* CuPt-type InAlP2: PBE+D3(BJ) theoretical energy gap 1.4 eV [experimental value: In0.5Al0.5P (zincblende random alloy, F-43m): smallest direct gap 2.6 eV (film, low-temperature optical absorption)]
* BaCaBi2S4F2, freestanding sheet: DFT-PBE theoretical energy gap 0.9 eV
* orthorhombic tridymite (SiO2) (C222_1), (110) slab, 4.4 Å film: DFT (r2SCAN) theoretical energy gap 6.4 eV [experimental value: bulk SiO2 (phase not stated): band gap 9.0 eV (indirect)]
* (100)-oriented orthorhombic Hg2ZnSeTe2 surface (Imm2), 6.6 Å film: DFT-PBEsol theoretical energy gap 0.8 eV
* monoclinic TaVNb2O10 (Cm): DFT-PBEsol theoretical energy gap 1.1 eV
* Pt2Ga3, (0001) film, about 10 Å thick, with Al for the outermost Ga: WC theoretical energy gap 0.0 eV
* Sb2SeTe2 (R3m), sheet, 1 layer: PBE+D3(BJ) theoretical energy gap 0.9 eV [experimental value: bulk Sb2SeTe2 (alloy, R-3m): band gap 0.24 eV (300 K, infrared transmission)]
* B20 RuGe (P213), (001) surface, 12.2 Å film: TPSS theoretical energy gap 0.0 eV [experimental value: bulk RuGe (B20 cubic, P213): band gap 0.15 eV (ceramic, electrical resistivity)]
* (10-10)-oriented trigonal Hf2ZrC3 surface (P-3m1), 11.4 Å film: WC theoretical energy gap 0.0 eV
* hexagonal ThCoAu (P6_3/mmc): DFT-PBEsol theoretical energy gap 0.0 eV
* LiF, (001) surface slab, about 10 Å thick, with Na for the outermost Li: MS2 theoretical energy gap 5.9 eV
* rhombohedral BiSbSeTe2 (R3m): hybrid DFT (HSE06) theoretical energy gap 0.5 eV
* half-Heusler NiZnSb: DFT-PBE theoretical energy gap 0.0 eV
* (110)-oriented zincblende InN surface, 3.6 Å film: DFT-PBE theoretical energy gap 1.1 eV [experimental value: bulk InN (zincblende, F-43m): band gap 0.61 eV (direct)]
* (0001)-oriented rhombohedral Sc2O3 surface (R-3c), 9.4 Å film: revPBE theoretical energy gap 4.2 eV [experimental value: bulk Sc2O3 (cubic, Ia-3): band gap 6.0 eV]
* rhombohedral TaNb2N3 (R32): DFT-PBE theoretical energy gap 0.0 eV
* (100)-oriented rutile HfO2 surface, 9.7 Å film: HSE06@PBE theoretical energy gap 6.1 eV [experimental value: bulk HfO2 (amorphous): band gap 5.7 eV (electron energy loss spectroscopy)]
* tetragonal In4SbAs2P (P-42m): HSE03 theoretical energy gap 0.0 eV
* (010)-oriented monoclinic InGaAl2N4 surface (Cm), 6.4 Å film: DFT-PBEsol theoretical energy gap 1.6 eV
* Ga2NAs (R3m), (11-20) surface, 7.1 Å film: DFT (r2SCAN) theoretical energy gap 0.8 eV
* (11-20)-oriented rhombohedral CSi3 surface (R3m), 10.0 Å film: DFT-PBE theoretical energy gap 0.0 eV
* (11-20)-oriented hexagonal Li3As surface (P6/mmm), 9.0 Å film: HSE06@PBE theoretical energy gap 1.7 eV
* monoclinic AgSbBr4 (P2/m), freestanding sheet, 2 layers: DFT (LDA) theoretical energy gap 1.3 eV
* In4Sb3As (P-43m): hybrid DFT (HSE06) theoretical energy gap 0.3 eV